coesite (SiO₂) (C2/c), +2.25% biaxial strain in the (001) plane by DFT-r2SCAN → lattice parameter a 7.312 Å, lattice constant b 12.68 Å, cell parameter along the c axis 7.120 Å, ρ_calc 2.807 g/cm^3, mean NN distance 1.619 Å, shortest Si–neighbor distance in the first coordination shell 1.614 Å [measured: SiO2 (coesite, C2/c): a = 7.143, c = 12.36 Å (296 K, monoclinic setting with gamma = 120 deg, X-ray diffraction, on the paper's own axes); unstrained SiO2 (α tridymite, C2/c): density 2270 kg/m³]
YInO2Se (P2/m), at 10 GPa by DFT-PBEsol → lattice parameter a 4.389 Å, lattice constant b 3.360 Å, cell parameter along the c axis 5.893 Å, ρ_calc 6.289 g/cm^3, mean NN distance 2.241 Å, mean distance d_avg of the 2 nearest atoms from the Y site 2.103 Å
MnGaAl₃O₇ (Cmme) by PBE+U → lattice parameter a 8.993 Å, lattice constant b 13.54 Å, cell parameter along the c axis 4.871 Å
Ga₂BP₃ (Imm2), +3% biaxial strain in the (001) plane by DFT-PBEsol → lattice parameter a 3.696 Å, lattice constant b 11.18 Å, cell parameter along the c axis 5.081 Å, ρ_calc 3.848 g/cm^3, mean NN distance 2.127 Å, shortest Ga–neighbor distance in the first coordination shell 2.334 Å
AuCuIn2O4 (C2/m), -1.6% uniaxial strain along [100] by DFT-PBEsol → lattice parameter a 11.89 Å, lattice constant b 3.336 Å, cell parameter along the c axis 5.742 Å, ρ_calc 8.145 g/cm^3, mean NN distance 1.983 Å, shortest In–neighbor distance in the first coordination shell 2.173 Å
Ta₄WC₅ (R3̄m), -0.75% biaxial strain in the (0001) plane by DFT-PBE → lattice parameter a 3.130 Å, cell parameter along the c axis 38.82 Å, ρ_calc 14.63 g/cm^3, mean NN distance 2.217 Å, shortest C–neighbor distance in the first coordination shell 2.200 Å, maximum first-shell bond length around carbon 2.234 Å
Mn₂ZnAl (P4/mmm) by DFT-PBEsol → lattice parameter a 2.711 Å, cell parameter along the c axis 6.947 Å, ρ_calc 6.579 g/cm^3, mean NN distance 2.586 Å, shortest Mn–neighbor distance in the first coordination shell 2.586 Å, maximum first-shell bond length around manganese 2.711 Å
HfTiGe₂ (Cmmm), +2.25% biaxial strain in the (100) plane by DFT-PBEsol → lattice parameter a 3.725 Å, lattice constant b 4.870 Å, cell parameter along the c axis 7.642 Å, ρ_calc 8.903 g/cm^3, mean NN distance 2.637 Å, shortest Hf–neighbor distance in the first coordination shell 2.732 Å
AlGaMgO4 (R3m) by DFT-PBEsol → lattice parameter a 3.146 Å, cell parameter along the c axis 25.32 Å, ρ_calc 4.247 g/cm^3, mean NN distance 1.928 Å, shortest Al–neighbor distance in the first coordination shell 2.027 Å, maximum first-shell bond length around aluminum 2.034 Å
Mn₆RuPtN₂ (P4/mmm) by DFT-PBEsol (remark: doubtful) → lattice parameter a 3.783 Å, cell parameter along the c axis 7.663 Å, ρ_calc 9.902 g/cm^3, mean NN distance 2.047 Å
CsCo₂NbO₆ (Pmn2₁) by PBE+U → lattice parameter a 8.768 Å, lattice constant b 4.137 Å, cell parameter along the c axis 10.18 Å
Mo₂S₃Se (P3m1), +1.5% biaxial strain in the (0001) plane by PBE+D3(BJ) → lattice parameter a 3.226 Å, cell parameter along the c axis 12.17 Å, ρ_calc 5.556 g/cm^3, mean NN distance 2.432 Å, shortest Se–neighbor distance in the first coordination shell 2.526 Å, maximum first-shell bond length around selenium 2.526 Å
NiO (Fm3̄m) by DFT-PBEsol (remark: not the ground state) → lattice parameter a 4.101 Å, ρ_calc 7.195 g/cm^3, mean NN distance 2.050 Å [measured: a = 4.177 Å (rock salt, 299 K, X-ray diffraction), density 6.79 g/cm³ (298 K)]
InGaP₂ (Cm), +1% biaxial strain in the (001) plane by DFT-PBEsol → lattice parameter a 13.39 Å, lattice constant b 4.030 Å, cell parameter along the c axis 11.26 Å, ρ_calc 4.473 g/cm^3, mean NN distance 2.408 Å, shortest In–neighbor distance in the first coordination shell 2.515 Å
Ta₂Nb₅VN₈ (P3m1), at 12 GPa by DFT-r2SCAN → lattice parameter a 3.083 Å, cell parameter along the c axis 23.66 Å, ρ_calc 8.435 g/cm^3, mean NN distance 1.930 Å, shortest V–neighbor distance in the first coordination shell 1.824 Å, maximum first-shell bond length around vanadium 1.889 Å
orthorhombic GeSe by rev-vdW-DF2 → lattice parameter a 11.02 Å, lattice constant b 3.888 Å, cell parameter along the c axis 4.404 Å, ρ_calc 5.335 g/cm^3, mean NN distance 2.588 Å, closest interatomic contact involving germanium 2.588 Å [measured: a = 10.833, b = 3.836, c = 4.395 Å (orthorhombic alpha-GeSe, single crystal, 250.7 K, Pnma setting, single-crystal XRD, on the paper's own axes), density 5.6 g/cm³]
MnS₂ (Pa3̄), -2.25% uniaxial strain along [111] by DFT-PBEsol → lattice parameter a 5.421 Å, ρ_calc 4.966 g/cm^3, mean NN distance 2.238 Å, shortest Mn–neighbor distance in the first coordination shell 2.242 Å, maximum first-shell bond length around manganese 2.276 Å, avg. transverse strain εT 0.681 % [measured: unstrained MnS2 (hauerite, Pa-3): density 3.4816 g/cm³ (X-ray)]
VPt2Se4Te2 (C2/m), +1.6% uniaxial strain along [010] by PBE+D3(BJ) → lattice parameter a 6.597 Å, lattice constant b 11.37 Å, cell parameter along the c axis 5.213 Å, ρ_calc 8.611 g/cm^3, mean NN distance 2.556 Å, shortest Se–neighbor distance in the first coordination shell 2.521 Å
Si₈CGe₇ (C2) by DFT-r2SCAN → lattice parameter a 12.02 Å, lattice constant b 5.386 Å, cell parameter along the c axis 10.78 Å, ρ_calc 3.963 g/cm^3, mean NN distance 2.242 Å, β angle of the conventional unit cell 116.5 °
YSc₇N₈ (P2/m), -3% biaxial strain in the (001) plane by DFT-PBEsol → lattice parameter a 5.370 Å, lattice constant b 3.099 Å, cell parameter along the c axis 10.73 Å, ρ_calc 4.864 g/cm^3, mean NN distance 2.204 Å, shortest Y–neighbor distance in the first coordination shell 2.287 Å
CaMgNH (I4₁md) by DFT-PBE → lattice parameter a 4.634 Å, cell parameter along the c axis 10.12 Å, ρ_calc 2.426 g/cm^3, mean NN distance 2.220 Å, shortest Ca–neighbor distance in the first coordination shell 2.321 Å, maximum first-shell bond length around calcium 2.666 Å
In4O4SeS (P-6m2) by DFT-r2SCAN → lattice parameter a 3.670 Å, cell parameter along the c axis 13.17 Å, ρ_calc 6.857 g/cm^3, mean NN distance 2.319 Å, shortest In–neighbor distance in the first coordination shell 2.192 Å, maximum first-shell bond length around indium 2.277 Å
ZrTiN2 (R-3m), -1.5% biaxial strain in the (0001) plane by DFT-PBEsol → lattice parameter a 3.056 Å, cell parameter along the c axis 30.78 Å, ρ_calc 6.686 g/cm^3, mean NN distance 2.165 Å, shortest N–neighbor distance in the first coordination shell 2.120 Å, maximum first-shell bond length around nitrogen 2.244 Å
chalcopyrite ZnSiAs₂ (I4̄2d), -2% biaxial strain in the (001) plane by DFT-PBEsol → lattice parameter a 5.482 Å, cell parameter along the c axis 11.14 Å, ρ_calc 4.826 g/cm^3, mean NN distance 2.373 Å, shortest Zn–neighbor distance in the first coordination shell 2.416 Å, maximum first-shell bond length around zinc 2.416 Å [measured: unstrained ZnSiAs2 (I-42d): a = 5.606, c = 10.886 Å (experimental value quoted from earlier work); unstrained ZnSiAs2 (chalcopyrite, I-42d): density 4.69 g/cm³ (pycnometric)]
CoTl₂O₄ (Cmcm) by PBE+U → lattice parameter a 6.072 Å, lattice constant b 9.777 Å, cell parameter along the c axis 6.933 Å
Li₂Ni₃Si (P4₃32) by DFT-PBE → lattice parameter a 6.672 Å
Ru3Ir (Pmm2) by DFT-PBEsol → lattice parameter a 2.700 Å, lattice constant b 4.272 Å, cell parameter along the c axis 4.678 Å, ρ_calc 15.25 g/cm^3, mean NN distance 2.642 Å
CoNiAl2 (P4/mmm), -1.2% biaxial strain in the (110) plane by DFT-PBE → lattice parameter a 4.074 Å, cell parameter along the c axis 2.853 Å, ρ_calc 6.021 g/cm^3, mean NN distance 2.487 Å, shortest Co–neighbor distance in the first coordination shell 2.487 Å, maximum first-shell bond length around cobalt 2.487 Å
Ca3Ag3As2P (P-62m) by DFT-PBEsol → lattice parameter a 7.055 Å, cell parameter along the c axis 4.207 Å, ρ_calc 5.720 g/cm^3, mean NN distance 2.776 Å
TmCo4B4 (P42/nmc) by DFT-PBE → lattice parameter a 4.986 Å, cell parameter along the c axis 6.935 Å [measured: a = 5.009, c = 6.98 Å (298 K)]
4H-ZnS, +1.2% biaxial strain in the (0001) plane by DFT-PBE → lattice parameter a 3.894 Å, cell parameter along the c axis 12.51 Å, ρ_calc 3.939 g/cm^3, mean NN distance 2.363 Å, shortest Zn–neighbor distance in the first coordination shell 2.361 Å, maximum first-shell bond length around zinc 2.376 Å [measured: unstrained ZnS (4H, P63mc): a = 3.82, c = 12.48 Å; unstrained ZnS (α, P63mc): density 4.087 g/cm³]
Pb3ZrTi2O9 (P4mm), -0.75% biaxial strain in the (001) plane by DFT-PBE → lattice parameter a 3.894 Å, cell parameter along the c axis 14.29 Å, ρ_calc 7.299 g/cm^3, mean NN distance 2.034 Å, shortest Zr–neighbor distance in the first coordination shell 1.932 Å, maximum first-shell bond length around zirconium 2.070 Å